Calculated properties

[GLLB-SC] Pb2ZrTiO6 (lead zirconate titanate 50/50) (No. 107), +0.75% biaxial strain in the (001) plane: computed band gap = 3.99 eV
[LDA (VWN)] Ruddlesden-Popper barium orthoplumbate: computed smallest direct gap = 1.485 eV
[r²SCAN] Cu2AgCo2 (No. 166), +2.4% biaxial strain in the (0001) plane: volume = 12.9 Å³ per atom
[revTPSS] MgCdSSe (No. 156), +1.5% biaxial strain in the (0001) plane: volume = 26.5 Å³ per atom
[PBEsol] Si2GeO6 (No. 5): volume = 13.1 Å³ per atom
[LDA] monoclinic zirconium oxide, -2.25% biaxial strain in the (010) plane, other dimensions held (remark: doubtful): mean distance to the nearest neighbour = 2.029 Å, shortest distance from Zr to its first shell of neighbours = 2.000 Å
[PBEsol] Co3Cu (P-3m1), -1.5% biaxial strain in the (11-20) plane: volume = 10.4 Å³ per atom
[PBEsol] AlGaSeS (No. 156), +2.4% biaxial strain in the (0001) plane: computed band gap = 0.98 eV
[rSCAN] AlGa2InO6 (No. 146) (remark: doubtful: it includes the strain energy of another functional's geometry): formation energy = -2.28 eV per atom
[PET-MAD-S 1.6+D3(BJ) (machine-learned potential)] Zr3SnS2Se6 (No. 6): bulk modulus = 34 GPa
[PBEsol] Sc2SeTe2, sheet, +3% uniaxial strain in its plane, at right angles to a shortest lattice vector, other dimensions held: ionization potential = 5.42 eV
[PBE] Mg3Zn5SSe7 (Pm), +1.5% biaxial strain in the (010) plane: lattice constant a = 8.327 Å, lattice constant b = 4.053 Å, lattice constant c = 12.47 Å, density = 4.119 g/cm³, mean distance to the nearest neighbour = 2.490 Å, shortest distance from Se to its first shell of neighbours = 2.491 Å
[PBEsol] SnSiC2 (P-4m2), -1.5% biaxial strain in the (110) plane: volume = 12.7 Å³ per atom
[PBE] Ir2CoRuSi8 (No. 10): computed band gap = 0.00 eV
[LDA] YTaO4 (yttrium orthotantalate) (No. 115), at 5 GPa: computed band gap = 2.20 eV [expt.: YTaO4 (P2/c): optical gap 5.1 eV (at an unstated temperature, from absorption and luminescence, on a powder)]
[PBE] Hg8S2Se3Te3 (Pm) (remark: doubtful): formation energy = -0.14 eV per atom
[PBE] B2 AuZn (Pm-3m): volume = 16.2 Å³ per atom [expt.: volume 15.48 Å³/atom (diffraction)]
[PBE0@PBE] ZnPbS2 (No. 8), -0.75% biaxial strain in the (010) plane: computed smallest direct gap = 2.973 eV
[PET-OMat-S (machine-learned potential)] BaPbSr2Hf4O12 (I4/mmm), -0.5% biaxial strain in the (001) plane: energy relative to the unstrained cell = 0.832 meV/atom, mean in-plane stress, positive in tension = -1.874 GPa
[r²SCAN+D3(BJ)] BiCd2Cl (No. 160): computed band gap = 0.00 eV
[PBE] Heusler Fe2MnSi: density of states within about 0.2 eV of the Fermi level = 1.000 states/eV per atom, mean Fermi velocity = 1.338 10⁵ m/s, spin polarisation near the Fermi level = 98.50 %, largest spin moment on one atom = 2.424 μB
[AM05] Heusler MnFe2Al (Fm-3m): computed band gap = 0.00 eV
[PBE] Al2CoIr (No. 123): density = 9.973 g/cm³, mean distance to the nearest neighbour = 2.522 Å, lattice constant a = 2.949 Å, lattice constant c = 5.840 Å, mean distance from the Co site to its 8 nearest neighbours = 2.497 Å
[rSCAN] TaHfN2 (No. 187), at 2 GPa: density of states within about 0.2 eV of the Fermi level = 0.313 states/eV per atom, mean Fermi velocity = 5.017 10⁵ m/s
[revPBE+D3] GaInAg2Se4 (No. 82), +1.2% biaxial strain in the (110) plane: computed band gap = 0.36 eV [expt.: unstrained AgGa0.5In0.5Se2 (alloy, I-42d): band gap 1.4 eV (optical transmission edge)]
[PBEsol+SOC] KAlF4 (potassium aluminium tetrafluoride) (No. 119): mean electron effective mass = 0.59 electron masses
[PBEsol] Sr3Ti2SnO9 (P4/mmm), -1.6% uniaxial strain along [001] (remark: doubtful): hole mass (harmonic mean over directions) = 1.116 m_e
[PBEsol] SnZrBa2O6 (No. 123): mean electron effective mass = 0.31 electron masses
[PBE] BaSrTi2O6 (P4/mmm), at 6 GPa: volume = 12.3 Å³ per atom
[mBJ] FeBiLaScO6 (No. 146), +2.4% biaxial strain in the (0001) plane: net magnetic moment = 0.50 μB per atom
[PBEsol] VTiHf2O8 (No. 3), -1.2% uniaxial strain along [010]: longest distance from Hf to its first shell of neighbours = 2.094 Å, mean transverse strain = 0.522 %
[PBEsol] Zn3BeO4 (No. 156): lattice constant a = 3.089 Å, lattice constant c = 10.28 Å, density = 5.265 g/cm³, mean distance to the nearest neighbour = 1.844 Å